Calculated properties

Ga$_{6}$Hg$_{3}$S$_{11}$ (#1) by r²SCAN → E$_{f}$ -0.62 eV per atom
AgCl$_{6}$Ni$_{2}$ (#12) by r²SCAN → volume per atom 22.2 A^3/atom
As$_{3}$NaRh$_{4}$ (#123) by r²SCAN → elastic shear modulus 58 GPa, Young's modulus E 150 GPa
O$_{3}$W (#168) by r²SCAN → volume per atom 20.1 A^3/atom [experiment: O3W (P21/c): volume 13.22 Å³/atom (diffraction)]
LiS$_{2}$Y (#12) by HSE06 → theoretical E$_{g}$^dir 2.43 eV, density ρ 3.27 g/cm3, decomposition energy (negative if stable) 36 meV/atom
rock-salt YAs (Fm-3m) by HSE06 → magnetic moment per atom 0.00 μB/atom
ScZrBi (I4/mmm) by r²SCAN → elastic shear modulus 24 GPa, Young's modulus E 67 GPa
Hf5Pd3B (P63/mcm) by the learned potential PET-MAD, at its own relaxed structure and not DFT's → MLIP-relaxed volume 17.53 A^3/atom, formation energy ΔE$_{f}$ with structures relaxed and evaluated by a machine-learned interatomic potential -0.585 eV per atom, MLIP energy above competing phases (MLIP-relaxed structures) 85 meV/atom